Q: What does PBE+U give for cubic Ni4Mn3LiO12 (No. 204)?
A: The V/N is 9.9 Å^3/atom.

Task: estimate the Stillinger-Weber (force field) result for tetragonal ordered CdSe0.5Te0.5 (No. 115).
Answer: V/N 30.7 Å^3/atom

Task: estimate the DFT (PBE) result for trigonal WTiN (No. 156) (+1.5% uniaxial strain along [0001]).
Answer: V/N 12.4 Å^3/atom

Task: estimate the PBEsol+U result for PbV2P4O14 (P-1).
Answer: V/N 12.2 Å^3/atom
As measured, it has a volume of 12.33 Å³/atom (diffraction).

Q: What does vdW-DF-C09 give for MnP-type NiGe (+1% biaxial strain in the (001) plane)?
A: The V/N is 13.5 Å^3/atom.
When unstrained NiGe (Pnma) is measured, the volume is 13.40 Å³/atom (diffraction).

Q: What does DFT (PBE) give for monoclinic BiSnCuAu (No. 10) (-0.8% uniaxial strain along [010])?
A: The V/N is 22.9 Å^3/atom.

Task: estimate the DFT (PBE) result for tetragonal Al2YLaO6 (No. 121).
Answer: V/N 10.8 Å^3/atom

Task: estimate the MACE-MPA-0 (machine-learned potential) result for rhombohedral CSi7 (No. 160).
Answer: V/N 18.0 Å^3/atom